Calculated properties

(11-20)-oriented rhombohedral ordered GaP0.5Sb0.5 surface (R3m, #160), film 8.1 angstroms in thickness; GGA-PBEsol; ionization energy: 4.80 eV
tetragonal Ga2AlPAs2 (I-4m2, #119); HSE06@PBE; calculated smallest direct gap: 2.151 eV
trigonal Hf3S5Se (P3m1, #156), chlorine substitutional on sulfur (site 1 of 5), 1-in-20 replacement; r2SCAN+D3(BJ) (remark: doubtful); net spin moment of the cell: 0.140 μB; largest spin moment on one atom: 0.024 μB
orthorhombic ordered Zr0.5Ti0.5Si2 (Amm2, #38), hafnium substitutional on titanium, 1-in-5 replacement; r2SCAN+SOC (remark: doubtful: it includes the strain energy of another functional's geometry); substitution energy: 0.03 eV
trigonal MgZn2O3 (P3m1, #156), neutral oxygen self-interstitial, 36-atom supercell; GGA-PBEsol; largest shift of a host atom: 0.757 Å
monoclinic ordered Mo0.25W0.75Te2 (Pm, #6); r2SCAN+D3(BJ); lattice constant a: 6.286 Å; lattice constant b: 3.505 Å; lattice constant c: 14.16 Å; β of the conventional cell: 90.02 °
monoclinic AuCu3Sn4 (P2/m, #10), indium substitutional on tin (next to 2 Au and 4 Cu), 1-in-16 replacement; GGA-PBE; lattice constant a: 5.213 Å; lattice constant b: 4.255 Å; lattice constant c: 7.368 Å; mean distance from the doped site to its 6 nearest neighbours: 2.800 Å; change in volume per atom: -0.170 %
monoclinic Mg2Hg2Se2TeS (Pm, #6); GGA-PBE; mean distance from Te to its 4 nearest neighbours: 2.792 Å; mean distance from S to its 4 nearest neighbours: 2.602 Å
monoclinic TiTa3Nb2C3 (Cm, #8); r2SCAN meta-GGA; lattice constant a: 11.11 Å; lattice constant b: 3.124 Å; lattice constant c: 7.403 Å
(100)-oriented orthorhombic ordered AlSe0.5S0.5 surface (Pmn21, #31), film 5.6 angstroms in thickness; GGA-PBE; calculated smallest direct gap: 1.063 eV
Sn2Ge2Se3S, two-dimensional (2D) nanosheet; PBE0@PBE (remark: doubtful); electron affinity: 3.36 eV
(11-20)-oriented rhombohedral CSi7 surface (R3m, #160), film 5.5 angstroms in thickness; GGA-PBEsol; mean distance to the nearest neighbour: 2.167 Å; distance between the film's outermost nuclei: 4.565 Å; shortest distance between two atoms: 1.607 Å
CaMn2Pb2 (I4/mmm), (100) surface, 9.0 Å film; GGA-PBE (remark: not the ground state); density of states within about 0.2 eV of the Fermi level: 0.878 states/eV per atom; spin polarisation near the Fermi level: -10.43 %; largest spin moment on one atom: 3.863 μB
(100)-oriented tetragonal InGa2As3 surface (I-4m2, #119), film 4.2 angstroms in thickness; rVV10; electron affinity: 4.12 eV
trigonal TiSSe (P3m1, #156), two-dimensional (2D) nanosheet, 1L nanosheet; PET-OMAD-S (machine-learned potential) (remark: doubtful: it includes the strain energy of another functional's geometry); formation energy: -1.24 eV per atom
YPtSb (F-43m); r2SCAN+rVV10; volume: 23.5 Å³ per atom; vs observed: volume = 23.05 Å³/atom (diffraction)
RbNaLi2O2 (Pmn21), (100) surface, 3.4 Å film; GGA-PBEsol; ionization energy: 2.89 eV
(100)-oriented monoclinic Cu3In2AlO6 surface (C2/m, #12), film 14.1 angstroms in thickness; revPBE+D3(BJ) (remark: doubtful: it includes the strain energy of another functional's geometry); surface energy: 2.04 J/m²
orthorhombic MnCoB4 (Pmm2, #25), aluminum substitutional on cobalt, 1-in-4 replacement; r2SCAN meta-GGA (remark: doubtful: it includes the strain energy of another functional's geometry); substitution energy: 1.56 eV
MgTe (P6422), (10-10) surface, 14.2 Å film; GGA-PBE; calculated band gap: 1.64 eV; vs observed: bulk MgTe (phase not stated): band gap = 3.6 eV
IrNiSi2, slab cut parallel to the (010) plane, ca. 12 Å thick, in the ordered crystal's own setting, outermost Ir sites occupied by Pt; GGA-PBE; mean distance to the nearest neighbour: 2.344 Å; height between the outermost atoms: 10.75 Å; distance from a replaced site to the nearest atom of the rest of the film: 2.358 Å
(11-20)-oriented trigonal SrMn2P2 surface (P-3m1, #164), film 7.5 angstroms in thickness; DFT-LDA; calculated band gap: 0.00 eV
orthorhombic ScBN2 (Pmc21, #26); GGA-PBEsol; volume: 9.5 Å³ per atom
(110)-oriented tetragonal Fe2Co2PtNi surface (P4/mmm, #123), film 4.1 angstroms in thickness; GGA-PBEsol; magnetic moment: 1.81 μB per atom
tetragonal Ti4CN3 (P4/mmm, #123); GGA-PBEsol; formation energy: -1.71 eV per atom
triclinic K4Na2Al2As3P (P1, #1), neutral vacant sodium site, 24-atom supercell; GGA-PBE; mean outward shift of the defect site's first shell of neighbours: -0.077 Å; largest shift of a host atom: 0.300 Å
trigonal Ge2As2Te5 (P-3m1, #164), bromine substitutional on tellurium (next to 6 Ge), 1-in-20 replacement; rev-vdW-DF2; lattice constant a: 4.160 Å; lattice constant c: 16.54 Å; mean distance from the doped site to its 6 nearest neighbours: 3.056 Å; change in volume per atom: -0.147 %
monoclinic TiMo (C2/m, #12); GGA-PBE (remark: doubtful: it includes the strain energy of another functional's geometry); formation energy: -0.03 eV per atom
RuCoSi2, slab cut parallel to the (001) plane, slab thickness of about 9 Å; r2SCAN+SOC; density of states within about 0.2 eV of the Fermi level: 0.413 states/eV per atom
hexagonal ScAl3C3 (P63/mmc, #194), tin substitutional on aluminum (4-fold site), 1-in-24 replacement; PET-MAD-S 1.6+D3(BJ) (machine-learned potential); substitution energy: 2.19 eV
(100)-oriented tetragonal lithium zinc thiophosphate surface (I-4, #82), film 14.3 angstroms in thickness; HSE06@PBE; calculated band gap: 3.73 eV; vs observed: bulk LiZnPS4 (I-4): band gap = 3.38 eV (powder, optical gap)
CsLi3S2 (P-3m1); rev-vdW-DF2; hole mass (harmonic mean over directions): 2.729 m_e